Simulation summary

[HSE06+D3(BJ)] ordered Sn₀.₅Ge₀.₅S₂, ultrathin sheet, on the lattice of SnGeSe4: theoretical energy gap = 1.82 eV
[B3LYP] cubic perovskite GeTiO₃: theoretical energy gap = 3.61 eV
[PBEsol] GaAl₂As₃ (P3m1), on the lattice of GaAl2P3: theoretical energy gap = 1.07 eV
[r2SCAN] ordered Mo₀.₅W₀.₅SSe (P3m1): theoretical energy gap = 0.72 eV; vs experiment: Mo0.5W0.5SSe (alloy, P63/mmc): optical gap 1.74 eV (nanostructure, UV-Vis absorbance)